DFT results

hexagonal perovskite Ba5Nb4O15, on the r2SCAN structure by PBEsol-1/2 => calculated band gap E_g 4.18 eV; vs expt.: band gap 3.8 eV
danburite (B2CaO8Si2) by PBE+D3 (remark: of the electrons alone, at long wavelengths) => refractive index n 1.68, refractive index anisotropy (Δn) 0.00545; vs expt.: refractive index 1.633 (danburite, at 589 nm), size of the birefringence 0.006 (danburite, single crystal, at 589 nm)
orthorhombic LuFeO3 in Pnma by RPBE => formation energy -2.22 eV/atom
CsBi3Se5 in Pnma by DFT (PBEsol) => average volume per atom 32.1 Å3/atom; vs expt.: volume 32.86 Å³/atom (293 K, diffraction)
1T-HfTe2 in P-3m1 by revPBE (remark: it relaxed far from the starting structure) => formation energy -0.86 eV/atom
rock-salt MgS in Fm-3m by AM05 (remark: without LO-TO splitting) => maximum zone-center phonon frequency (no LO-TO splitting) 238 cm-1; vs expt.: highest zone-centre phonon 240 cm⁻¹ (infrared spectroscopy)
CaO6V2 in C2/m, No. 12 by r2SCAN+rVV10 => E_coh 6.08 eV/atom
α-ClCs in Pm-3m, No. 221 by DFT (PBE) => highest vibrational frequency at Γ including longitudinal-transverse optical splitting 143 cm-1, ω_LO(Γ) 143 cm-1; vs expt.: zone-centre LO phonon 165 cm⁻¹ (ClCs type, infrared reflectivity oscillator fit)
hexagonal Si2Y by HSE06+D3 => average volume per atom 17.9 Å3/atom; vs expt.: volume 17.71 Å³/atom (diffraction)
sillenite-type Bi12O20Si by BLYP => length of lattice vector a 10.491 Å; vs expt.: a = 10.104 Å (cubic, 296 K)
rock-salt BaO in Fm-3m, No. 225 by MACE-MPA-0 (a learned potential that was trained on PBE), at its own relaxed structure and not DFT's => formation energy -2.42 eV/atom; vs expt.: formation enthalpy -132.3 kcal/mol (298 K)
L10 MnPt by rVV10 => average volume per atom 14.9 Å3/atom; vs expt.: volume 14.66 Å³/atom (diffraction)
RhPb in P6/mmm by optB88-vdW => formation energy -0.04 eV/atom; vs expt.: formation enthalpy -33 kJ/mol (high-temperature direct synthesis calorimetry)
wurtzite-stannite CdCu2GeS4 in Pmn21, No. 31 by SCAN => average volume per atom 19.7 Å3/atom; vs expt.: volume 19.85 Å³/atom (diffraction)
trippkeite As2CuO4 by HSE06+D3 (remark: the highest of several in any direction) => ω_LO(Γ) 817 cm-1
BCMo2 in Cmcm, No. 63 by optB86b-vdW => C33 569 GPa, C44 171 GPa, C66 178 GPa
CeS in Fm-3m, No. 225 by DFT (PBE) => average volume per atom 23.0 Å3/atom; vs expt.: volume 24.11 Å³/atom (diffraction)
CdCs2Ge3S8 in P212121, No. 19 by RPBE (remark: it relaxed far from the starting structure) => length of lattice vector a 7.743 Å, unit-cell edge length b 14.628 Å, c-axis lattice parameter 17.741 Å; vs expt.: a = 7.419, b = 12.51, c = 17.084 Å (293 K, diffraction, on the paper's own axes)
spinel Cr2NiO4 in Fd-3m, No. 227 by r2SCANh => formation energy -2.20 eV/atom; vs expt.: formation enthalpy -1375.7 kJ/mol (cubic, 298 K)
BrNaO3 in P213, No. 198 by SCAN => formation energy -0.66 eV/atom; vs expt.: formation enthalpy -334.09 kJ/mol (298 K)
Al2Be3O18Si6 beryl by rVV10 => formation energy -2.94 eV/atom; vs expt.: formation enthalpy -9007 kJ/mol (beryl, 298 K)
In2S6Zn3 in P3m1, No. 156 by optB86b-vdW => formation energy -0.68 eV/atom
zircon-type O4VY by PBEsol, harmonic, on the crystal relaxed again in that => highest vibrational frequency at Γ including longitudinal-transverse optical splitting 952 cm-1
Cu3Au-type PbPd3 by BEEF-vdW => length of lattice vector a 4.156 Å; vs expt.: a = 4.035 Å (L1_2)